Computed values

Al5P4Sb (I-4), C substituting for P, 1 in 16 by HSE06 hybrid DFT -> calculated widest gap near the Fermi level 1.864 eV, calculated gap between filled and empty levels 0.000 eV
K2NaInBr4 (P2/m), neutral O interstitial, 32-atom cell by DFT (PBEsol) -> calculated widest gap near the Fermi level 1.915 eV, calculated gap between filled and empty levels 1.915 eV
MgCd<sub>2</sub>STe<sub>2</sub> (Cm) by DSH -> calculated widest gap near the Fermi level 2.337 eV, calculated gap between filled and empty levels 2.337 eV
MgAg<sub>2</sub>SiS<sub>4</sub> (I-42m), substitutional Ga impurity at the Si site, 1/4 substitution by rSCAN -> calculated widest gap near the Fermi level 1.895 eV, calculated gap between filled and empty levels 0.000 eV
scrutinyite-type SnO<sub>2</sub>, substitutional Lu impurity at the Sn site, doped with 25% lutetium by HSE06 hybrid DFT -> calculated widest gap near the Fermi level 2.688 eV, calculated gap between filled and empty levels 0.441 eV, net spin moment of the cell 1 μB, largest spin moment on one atom 0.415 μB; vs experiment: SnO2 (Pbcn): band gap 3.74 eV (film, optical transmission)
Pb<sub>3</sub>Zn<sub>2</sub>S<sub>5</sub> (Cm), neutral S vacancy (site 1 of 5), cell size N<sub>atoms</sub> = 30 by ωB97X (remark: doubtful) -> calculated widest gap near the Fermi level 2.942 eV, calculated gap between filled and empty levels 2.942 eV
Ag<sub>6</sub>Mo<sub>2</sub>O<sub>7</sub>F<sub>3</sub>Cl (P3m1), neutral O vacancy (site 1 of 3), cell size N<sub>atoms</sub> = 38 by GW (G0W0@r2SCAN) -> calculated widest gap near the Fermi level 3.063 eV, calculated gap between filled and empty levels 3.063 eV
Al<sub>5</sub>P<sub>2</sub>As<sub>2</sub>Sb (R3m), substitutional Bi impurity at the P site (site 1 of 2), 1/8 substitution by optB88-vdW -> calculated widest gap near the Fermi level 0.341 eV, calculated gap between filled and empty levels 0.341 eV
Cs<sub>2</sub>PbSn<sub>2</sub>Te<sub>4</sub> (C2/m) by r2SCAN-L -> calculated widest gap near the Fermi level 0.882 eV, calculated gap between filled and empty levels 0.882 eV
kyanite (Al<sub>2</sub>SiO<sub>5</sub>) by HSE06 hybrid DFT -> calculated widest gap near the Fermi level 7.721 eV, calculated gap between filled and empty levels 7.721 eV; vs experiment: band gap 9.4 eV (kyanite, 300 K, normal-incidence specular reflectance)
Al<sub>3</sub>PAsSb (C222), substitutional N impurity at the As site, doped with 12.5% nitrogen by HSE06 hybrid DFT -> calculated widest gap near the Fermi level 1.478 eV, calculated gap between filled and empty levels 1.478 eV
Ca<sub>3</sub>ScCoO<sub>6</sub> (R-3c), substitutional Zn impurity at the Co site, 1/4 substitution by DFT (PBEsol) -> calculated widest gap near the Fermi level 1.579 eV, calculated gap between filled and empty levels 0.000 eV